Crystal & Symmetry & System & Functional & Remark & Result & expt. \\
\hline
CuGa8(BF4)7F4 & P1 & - & r2SCAN & - & incompressibility 8 GPa & - \\
Hf2N2S & P-3m1 & - & r2SCAN & - & volumetric mass density 9.74 g cm⁻³; energy relative to competing phases 15 meV per atom; atomisation energy per atom 7.07 eV per atom & - \\
MoSi2-type Zr2Pd & - & - & r2SCAN+rVV10 & - & incompressibility 133 GPa & - \\
Ba2CuS3 & Pnma & - & r2SCAN & - & volumetric mass density 4.58 g cm⁻³; energy relative to competing phases 33 meV per atom; atomisation energy per atom 4.49 eV per atom; electronic density of states at the Fermi level N(E_F) 0.60 per eV per atom & - \\
Zr2Ni2Ag & P4/mbm & - & r2SCAN & - & shear modulus G 54 GPa; E 144 GPa & - \\
TcBe3 & P4/mmm & - & r2SCAN & - & incompressibility 181 GPa & - \\
Gd3InN & Pm-3m & - & r2SCAN & - & net spin moment 4.38 Bohr magnetons per atom & - \\
Pb4Bi2Te7 & R-3m & (0001) facet & r2SCAN+rVV10 & - & ionization potential (IP) 5.30 eV & - \\
Sb4Te3Se3 & Cm & - & optB86b-vdW & - & net spin moment 0.00 Bohr magnetons per atom & - \\
iseite (Mn2Mo3O8) & - & - & r2SCAN & - & shear modulus G 62 GPa; E 167 GPa & - \\
scandium orthoborate & C2/c & neutral vacancy on the oxygen sublattice, O-rich & r2SCAN & - & energy of formation 5.75 eV & - \\
HfTi3O8 & P-1 & - & HSE06 & - & calculated electronic band gap 4.06 eV & - \\
9R-BaRuO3 & R-3m & (02-21) surface & r2SCAN & - & surface energy γ 1.01 J m-2 & - \\
Sc2Hf3N4 & C2/m & - & r2SCAN & - & shear modulus G 135 GPa; E 332 GPa & - \\
Ge3Se4 & C2/m & (20-1) facet & r2SCAN+rVV10 & - & vacuum work function 5.06 eV & - \\
gadolinium zirconate & Fd-3m & (211) facet & r2SCAN & - & surface energy γ 1.56 J m-2 & - \\
copper manganese arsenide & Pnma & - & r2SCAN & - & net spin moment 0.00 Bohr magnetons per atom & - \\
Tb2Ir2Pb & C2/c & (11-3) facet & r2SCAN & - & vacuum work function 3.73 eV & - \\
Th2S3-type titanium sesquioxide & Pnma & element: Ti & PBEsol+U+V & - & average linear-response Hubbard U 6.24 eV; mean extended Hubbard parameter V for metal–ligand pairs (linear response) 1.09 eV; PBEsol+U+V d-orbital weight at the VBM 86 % & - \\
rhombohedral aluminium carbide & R-3m & - & QSGW with the vertex & - & QP energy gap at the vertex-corrected QSGW level 2.64 eV; smallest direct gap in vertex-corrected quasiparticle self-consistent GW 3.34 eV & band gap 3.0 eV (approximate value) \\
NaGa(SeO4)2 & C2/m & - & r2SCAN+rVV10 & - & formation energy -1.24 eV per atom & - \\
Hg8Cd7WTe8S8 & P1 & - & r2SCAN+rVV10 & - & volume per atom 29.7 Å^3/atom & - \\
Mg4Ni & P4/nbm & - & r2SCAN & - & formation energy 0.06 eV per atom & - \\
Ta4Nb4Ru & C2/m & (001) facet & r2SCAN & - & surface energy γ 2.78 J m-2 & - \\
AgCuZnGeSe4 & I-4 & (110) facet & r2SCAN+rVV10 & perhaps lowered by a distortion & surface energy γ 0.60 J m-2 & - \\
Sm2PdO4 & Cmce & - & r2SCAN & - & volumetric mass density 8.01 g cm⁻³; energy relative to competing phases 17 meV per atom & - \\
Sc2TiPt3 & Immm & (110) surface & PBEsol & - & vacuum work function 3.85 eV & - \\
GdAg3Te3 & R-3 & - & r2SCAN+rVV10 & - & shear modulus G 17 GPa; E 44 GPa & - \\
Sr4In2N & I41/amd & - & r2SCAN & - & shear modulus G 26 GPa; E 62 GPa & - \\
Be2Si2AsP3 & C2 & - & r2SCAN & - & net spin moment 0.00 Bohr magnetons per atom & - \\
β-zinc diphosphide & - & - & r2SCAN+rVV10 & - & incompressibility 78 GPa & bulk modulus 64.5 GPa (single crystal, ultrasonic velocities) \\
Sc2GaTe & C2/m & - & r2SCAN & - & volume per atom 24.2 Å^3/atom & - \\